Simulation summary

Hf1 P5 Sc4 (P6<sub>3</sub>/mmc, hexagonal) / r²SCAN / V/N: 19 Å³ per atom
TaWB2 (Imma) / r²SCAN / V/N: 11 Å³ per atom
Br2 Hf1 O1 (Imm2, orthorhombic) / r²SCAN / V/N: 26 Å³ per atom
Se4 Y5 Zn1 (I4/m, tetragonal) / r²SCAN / V/N: 24 Å³ per atom
In16 O17 (I-4m2, tetragonal) / r²SCAN / V/N: 17 Å³ per atom
cubic Na<sub>3</sub>Bi / r²SCAN+rVV10 / V/N: 27 Å³ per atom
Al3 Au1 K2 Te6 (Ibam, orthorhombic) / r²SCAN / V/N: 32 Å³ per atom
Pb1 S3 Sc1 (R-3, rhombohedral) / r²SCAN / V/N: 26 Å³ per atom
Sb2 Te3 (Pnma, orthorhombic) / r²SCAN+rVV10 / V/N: 34 Å³ per atom [lab value: Sb2 Te3 (R-3m): volume 31.24 Å³/atom (diffraction)]
CdZn3(CN2)4 (I-42m) / r²SCAN+rVV10 / V/N: 14 Å³ per atom
O3 Tm2 (R-3c, rhombohedral) / r²SCAN / V/N: 14 Å³ per atom [lab value: O3 Tm2 (Ia-3): volume 14.43 Å³/atom (diffraction)]
Be1 Fe2 O8 Si2 Zn1 (R3, rhombohedral) / r²SCAN+U / V/N: 12 Å³ per atom
Bi2 In1 O6 (P4<sub>2</sub>/mnm, tetragonal) / r²SCAN / V/N: 14 Å³ per atom
CuAl2AsSe2 (I-4m2) / HSE06 / V/N: 22 Å³ per atom
L10 PtHg / PBEsol / V/N: 17 Å³ per atom [lab value: volume 16.88 Å³/atom (diffraction)]
Bi2 La3 Te3 (P4/nmm, tetragonal) / r²SCAN+rVV10 / V/N: 33 Å³ per atom
Ba1 N2 Ta1 (P4/nmm, tetragonal) / r²SCAN / V/N: 17 Å³ per atom
Cu1 Lu1 Se1 Te3 Zn2 (R3m, rhombohedral) / r²SCAN+rVV10 / V/N: 26 Å³ per atom
Be2 Ge1 O4 (Cmc2<sub>1</sub>, orthorhombic) / r²SCAN / V/N: 9 Å³ per atom
Ag2HgCd2 (I4/mmm) / r²SCAN+rVV10 / V/N: 19 Å³ per atom
H3 K1 Ni1 (Pm-3m, cubic) / r²SCAN / V/N: 10 Å³ per atom
N2 Ti1 Y1 (R-3m, rhombohedral) / r²SCAN / V/N: 12 Å³ per atom
B2 Ba1 C8 (C2/c, monoclinic) / HSE06 / V/N: 13 Å³ per atom
Pr2MoB2O9 (P-1) / HSE06 / V/N: 13 Å³ per atom [lab value: volume 12.74 Å³/atom (291 K, diffraction)]
Ge1 O6 Ti2 (P4<sub>2</sub>/mnm, tetragonal) / r²SCAN / V/N: 10 Å³ per atom
Ir2Te5 (P-1) / r²SCAN / V/N: 25 Å³ per atom
ordered PbSn<sub>0.5</sub>Ge<sub>0.5</sub>Te<sub>2</sub> (Cm, monoclinic) / HSE06 / V/N: 33 Å³ per atom
As1 Hg1 P1 (P4<sub>1</sub>2<sub>1</sub>2, tetragonal) / r²SCAN / V/N: 25 Å³ per atom
Mo1 N4 V3 (Fmm2, orthorhombic) / r²SCAN / V/N: 9 Å³ per atom
Li2CuVS4 (P-42m) / HSE06 / V/N: 24 Å³ per atom
Sc3ReC4 (Immm) / r²SCAN / V/N: 12 Å³ per atom
Li1 Nb3 (Cmme, orthorhombic) / PBEsol / V/N: 18 Å³ per atom